DFT results

BeZnGe2As4 (I-4) (+6.75% shear strain between [100] and [001]) was studied in HSE06, where its min. optical phonon freq. at Γ (imag. as negative) equals 89.09 cm^-1. Within MS-PBEl, CaZnP (calcium zinc phosphide) (C2/m) (remark: doubtful: it includes the strain energy of another functional's geometry) is found to have a formation enthalpy of -0.75 eV per atom. Within HSE06, TbCu2Al3 (P6/mmm) is found to have a calculated band-gap energy of 0.00 eV. Within r2SCAN, Al8CoPtNi2 (C2/m) is found to have a formation enthalpy of -0.44 eV per atom. Within HISS, Ta2CrRu intermetallic (P4/mmm) is found to have a min. optical phonon freq. at Γ (imag. as negative) of 105.1 cm^-1. Within PBEsol, Al3As4Ga5Sb4 (Amm2) (uniaxial [100] strain of +3%) (remark: without LO-TO splitting) is found to have a highest Γ-point phonon frequency of 331 cm^-1. HfLaNO2 (I212121) was studied in r2SCAN+D3(BJ), where its static k value equals 41.4. When HfLaNO2 (Pnma) is measured, the static permittivity is 30. Within PBEsol, CuIn3P2Se2 (P-4m2) is found to have a min. optical phonon freq. at Γ (imag. as negative) of 46.88 cm^-1.